Computed values

At the RS-DDH level, cubic TaIrSi (F4̄3m) shows a calculated smallest valence-to-conduction band gap at the same k-point of 1.813 eV.
According to M11, rhombohedral InAlP₂ (R3m) (+2% biaxial strain parallel to (112̄0)) has a calculated smallest valence-to-conduction band gap at the same k-point of 6.644 eV. In the lab, Al0.5In0.5P (alloy, F-43m) shows a smallest direct gap of 2.69 eV (film, 5 K).